At the GFN1-xTB (tight binding) level, Ti$_2$S$_3$Se (space group P3m1) (remark: doubtful: it relaxed to a cell whose proportions differ from the given one's by over 8%; without LO-TO splitting) shows a highest phonon wavenumber at q = 0 (without LO–TO splitting) of 303 cm⁻¹.

According to DFT-PBEsol, CoNi$_2$Si$_6$ (space group P$\bar{3}$m1) has a cell volume per atom of 12.7 A^3/atom.

According to DFT-PBEsol, Ba$_2$ZnN$_2$ (space group I4/mmm) ((100)-plane biaxial strain: -3%, cell clamped out of plane) has a strain energy of 20.28 meV per atom and a mean in-plane stress σ$_∥$ (positive = tensile) of -5.096 GPa.

At the DFT-PBEsol level, HfSnO$_4$ (space group Cmmm) ((001) in-plane biaxial strain of +1%) shows a calculated min. direct gap of 2.228 eV.

At the AM05 level, GaAlAs$_2$ (space group P3m1) (remark: without LO-TO splitting) shows a highest phonon wavenumber at q = 0 (without LO–TO splitting) of 353 cm⁻¹.

At the DFT (LDA) level, Y$_2$CoGa$_8$ (space group P4/mmm) shows a density of electronic states g(E) within roughly 0.4 eV on either side of the Fermi level of 0.331 states/eV per atom.

According to GW (G0W0 from PBE), MgZn2S3 (space group P3m1) has a calculated band gap E$_g$ of 3.77 eV.

According to r²SCAN+rVV10, CuIn$_4$ (space group I4/mmm) has a density of electronic states g(E) within roughly 0.2 eV on either side of the Fermi level of 0.421 states/eV per atom.

According to DFT-PBE, Pt$_3$IrAl$_4$ (space group R3) (+2% strain along [0001], no Poisson relaxation) has a density of electronic states g(E) within roughly 0.2 eV on either side of the Fermi level of 0.474 states/eV per atom, a strain energy of 4.988 meV per atom and a uniaxial stress σ (positive in tension) of 5.279 GPa.

At the PBEsol+U level, a sheet of CuF2 (+2.4% biaxial strain in its plane) shows a conduction band minimum below the vacuum level of 5.94 eV.

According to DFT-PBE, Cr$_2$RhB$_2$ (space group Pnnm) has a maximum spin magnetic moment on a single atom of 0.040 Bohr magnetons.

At the PBE+D3 level, Ge$_2$SSe$_3$ (space group C2) shows a calculated band gap E$_g$ of 1.76 eV.

At the revPBE+D3(BJ) level, ZnSe (space group P4/nmm) ((001) in-plane biaxial strain of -3%) shows a cell volume per atom of 20.2 A^3/atom. When unstrained ZnSe (F-43m) is measured, the volume is 22.76 Å³/atom (diffraction).

At the HSE06@PBE level, cubic Mg$_2$Ge shows a calculated band gap E$_g$ of 0.53 eV. Measurements on it find a band gap of 0.57 eV (optical indirect gap).

At the PBE+D3 level, B$_6$N$_5$P (space group P$\bar{6}$m2) (remark: doubtful: it includes the strain energy of another functional's geometry) shows an E$_{form}$ of -0.50 eV per atom.

At the PBE+rVV10L level, SnMoSe$_2$Te$_2$ (space group P$\bar{6}$m2) shows a cell volume per atom of 25.1 A^3/atom.

At the DFT-PBEsol level, Sc$_2$GaIn$_3$N$_6$ (space group Cm) shows a density ρ of 6.981 g/cm3, an average nearest-neighbor distance of 2.206 Å, a lattice parameter a of 14.02 Å, a b-axis lattice constant of 3.223 Å, a cell parameter along the c axis of 6.374 Å and a lattice angle β of the conventional cell of 103.6 degrees.

According to DFT-PBEsol, Y$_2$SSe$_2$ (space group P$\bar{6}$m2) ((0001) in-plane biaxial strain of -1%) has an ε$_⊥$ (normal to the (0001) plane) of 0.176 %.

According to DFT-PBE, Ni$_2$AuIn$_3$ (space group Cmmm) (uniaxial [010] strain of -1%) has a lattice parameter a of 5.692 Å, a b-axis lattice constant of 9.082 Å, a cell parameter along the c axis of 4.484 Å, a density ρ of 9.438 g/cm3, an average nearest-neighbor distance of 2.685 Å and a minimum first-shell coordination distance d$_{min}$ of Au of 2.680 Å.

According to PET-OMat-S (machine-learned potential), MnCoPtNi (space group Pmmm) has a cell volume per atom of 12.5 A^3/atom.

At the DFT-PBE level, LaYCo4P4 (space group C2/m) (spins ferromagnetic) shows a lattice parameter a of 10.40 Å, a b-axis lattice constant of 3.893 Å, a cell parameter along the c axis of 7.789 Å, a density ρ of 6.669 g/cm3, an average nearest-neighbor distance of 2.389 Å and a lattice angle β of the conventional cell of 112.0 degrees.

According to PET-OMat-S (machine-learned potential), MnRhB2P2 (space group Pm) has a cell volume per atom of 11.1 A^3/atom.

At the PBE+D3(BJ) level, BiSbSTe2 (space group R3m) shows a C13 of 27.36 GPa, a C33 of 48.98 GPa, a C44 of 34.37 GPa and a VRH Poisson's ratio of 0.251.

At the optB88-vdW level, LiMgAgSn (space group F$\bar{4}$3m) shows a frequency of the lowest Γ-point optical mode (negative values denote imaginary frequencies) of 112.9 cm⁻¹.